First-principles data

AgHfNbC (silver hafnium niobium carbide) (P2/m); MACE-MPA-0 (machine-learned potential); Hill-averaged shear modulus G_H: 54.31 GPa; E_VRH: 141.4 GPa; Poisson's ratio (Hill): 0.302; longitudinal sound velocity v_l (polycrystalline): 4.350 km/s; transverse sound velocity v_t of the polycrystalline aggregate: 2.317 km/s; Debye temperature derived from elastic moduli: 305.5 K
spinel CuRh2S4 (Fd-3m); LDA; calculated E_g: 0.0 eV; vs expt.: band gap = 0 eV (a metal, no gap)
TiWCSi (R3m); N12-SX; density of states within about 0.2 eV of the Fermi energy: 0.566 states/eV per atom; ⟨v_F⟩: 4.790 10⁵ m/s
GeSn2Zn3O6 (P4mm), 1 GPa; r2SCAN+rVV10; volume change: -2.923 %